Computed values

PBEsol+U run on Pb2ZrTiO6 (Amm2) finished: direction-averaged hole mass mh (harmonic mean) = 0.553 m₀
HSE run on CdBrI (P-4m2) finished: calculated energy gap = 2.92 eV
PET-OMAD-S (machine-learned potential) run on SnGe4Te5 (Cm), -1.2% uniaxial strain along [100] finished: ΔE vs. the undeformed cell = 0.372 meV/atom, uniaxial stress (tension positive) = -0.353 GPa
GGA-PBEsol run on VReS2Te2 (Pm), constrained to the MoReS2Te2 lattice finished: density of electronic states g(E) within roughly 0.4 eV on either side of the Fermi level = 0.553 states/eV per atom
PET-OMAD-S (machine-learned potential) run on Zn3S2Se (P3m1), +1.5% isotropic strain within the (0001) plane finished: average volume per atom = 20.7 Å³ per atom
DFT-LDA run on double perovskite Ba2CoMoO6, +2% isotropic strain within the (001) plane finished: calculated energy gap = 0.00 eV
PBE+D3(BJ) run on gadolinium orthoaluminate (P3m1) finished: E_f = -2.99 eV atom⁻¹; vs experimental value: GdAlO3 (perovskite, Pnma): formation enthalpy -1785 kJ/mol (298 K)
GGA-PBEsol run on Sc5YN6 (C2/m) finished: wavenumber of the lowest-lying optical phonon at the Brillouin zone centre (negative if imaginary) = 180.8 cm⁻¹
PBE+D3(BJ) run on 1T-hafnium(IV) sulfide, +3.38% [1-100]/[0001] shear strain finished: wavenumber of the lowest-lying optical phonon at the Brillouin zone centre (negative if imaginary) = 150.5 cm⁻¹, average high-frequency dielectric constant = 9.043, polarization-averaged long-wavelength refractive index = 3.007; vs experimental value: unstrained HfS2 (CdI2 type, P-3m1): electronic permittivity 6.2 (in the basal plane, 298 K, infrared reflectance); unstrained HfS2 (P-3m1): refractive index 2.49
GGA-PBE run on Pb2ZrRuO6 (Pmm2) (remark: doubtful) finished: E_f = -1.71 eV atom⁻¹
Stillinger-Weber (force field) run on ordered Cd0.5Hg0.5S (R3m), +1% [11-20] uniaxial strain, lateral dimensions fixed finished: wavenumber of the lowest-lying optical phonon at the Brillouin zone centre (negative if imaginary) = 74.06 cm⁻¹
PET-OMat-S (machine-learned potential) run on lanthanum silver oxysulfide (P3m1), +0.8% isotropic strain within the (0001) plane (remark: without LO-TO splitting) finished: highest-frequency Γ mode without LO–TO splitting = 255 cm⁻¹
PBE+D3(BJ) run on zirconium(IV) molybdate (P-3m1), +0.75% isotropic strain within the (0001) plane (remark: doubtful) finished: cell parameter along the c axis = 5.673 Å, strain along the (0001) plane normal = -2.696 %
GGA-PBEsol run on ordered PtGe0.25Si0.75 (Cm), +2.25% [100]/[001] shear strain finished: mean NN distance = 2.433 Å, minimum distance from Ge to its nearest neighbors = 2.442 Å, longest Ge–X distance (X = first-shell neighbor) = 2.916 Å
MACE-MPA-0 (machine-learned potential) run on wurtzite boron monophosphide, +3% axial strain in the [11-20] direction finished: ΔE vs. the undeformed cell = 8.366 meV/atom, uniaxial stress (tension positive) = 7.457 GPa
GW (G0W0@PBE) run on SiC (Amm2), +3% biaxial strain in the (001) plane finished: calculated Eg^dir = 0.918 eV; vs experimental value: unstrained SiC (cubic, F-43m): smallest direct gap 6.0 eV (300 K)
SevenNet-l3i5 (machine-learned potential) run on BaHfZn2 (P4/mmm), -2% axial strain in the [110] direction (remark: doubtful: it relaxed to a cell whose proportions differ from the given one's by over 8%) finished: average volume per atom = 24.3 Å³ per atom
vdW-DF-C09 run on antifluorite Li2Te (Fm-3m) finished: average volume per atom = 23.1 Å³ per atom; vs experimental value: volume 22.93 Å³/atom (diffraction)
LAK run on TiTaO4 (Pmn21), +2% isotropic strain within the (100) plane finished: density of electronic states g(E) within roughly 0.4 eV on either side of the Fermi level = 0.391 states/eV per atom, spin polarization P close to the Fermi level = 57.48 %, highest spin moment of any atom = 0.487 μB
HSE06@PBE run on ordered In0.75Ga0.25Se0.75S0.25 (P3m1), -1.5% isotropic strain within the (0001) plane finished: calculated energy gap = 1.46 eV
PBE+D3(BJ) run on WMoS2Se2 (Pm), -1.5% biaxial strain in the (001) plane finished: average volume per atom = 18.0 Å³ per atom
MS2 run on strontium monoxide (P4/nmm) (remark: doubtful: it includes the strain energy of another functional's geometry) finished: E_f = -2.48 eV atom⁻¹; vs experimental value: SrO (Fm-3m): formation enthalpy -589.1 kJ/mol (298 K)
DFT-LDA run on trigonal tellurium (P3121), -1.5% biaxial (10-10) strain at constant perpendicular cell length (remark: without LO-TO splitting) finished: highest-frequency Γ mode without LO–TO splitting = 128 cm⁻¹; vs experimental value: unstrained Te (crystalline tellurium, P3121): highest zone-centre phonon 142 cm⁻¹ (Raman scattering)
GGA-PBE run on MgZn2O3 (Cmc21), Cmc21 order with 44% unlike pairs finished: volumetric mass density = 4.561 g/cm³, mean NN distance = 1.993 Å, lattice parameter along the a axis = 3.299 Å, unit cell dimension b = 17.04 Å, cell parameter along the c axis = 5.258 Å
revTPSS run on LaPd2P2 (I4/mmm) (remark: doubtful: it includes the strain energy of another functional's geometry) finished: E_f = -1.03 eV atom⁻¹
GGA-PBEsol run on Sc2YAlN4 (Pmmm), P = 5 GPa (remark: doubtful: the gap is so narrow that the bands may be crossed or inverted) finished: calculated energy gap = 0.10 eV
PET-OMAD-S (machine-learned potential) run on shandite-type Ni3Tl2S2, +3% isotropic strain within the (10-10) plane finished: average volume per atom = 17.1 Å³ per atom
DFT-LDA run on LaAlPb (I41md) finished: density of electronic states g(E) within roughly 0.2 eV on either side of the Fermi level = 0.415 states/eV per atom
GGA-PBE run on Hf2Zr5N7 (R-3m), -2.25% isotropic strain within the (0001) plane finished: lattice parameter along the a axis = 3.166 Å, cell parameter along the c axis = 56.59 Å, volumetric mass density = 9.243 g/cm³, mean NN distance = 2.260 Å, minimum distance from Zr to its nearest neighbors = 2.271 Å, longest Zr–X distance (X = first-shell neighbor) = 2.304 Å
r²SCAN run on beta-BaCu2S2 finished: C33 = 121.1 GPa, C44 = 27.78 GPa, ν_VRH = 0.308, isotropic aggregate VP = 4.491 km s⁻¹, transverse sound velocity vt of the polycrystalline aggregate = 2.367 km s⁻¹, Debye characteristic temperature from elastic data = 294.7 K
rev-vdW-DF2 run on mercury monobromide (I4/mmm), +3.38% [110]/[001] shear strain finished: calculated energy gap = 1.57 eV
B3LYP run on lanthanum yttriate (P3m1) finished: calculated Eg^dir = 6.392 eV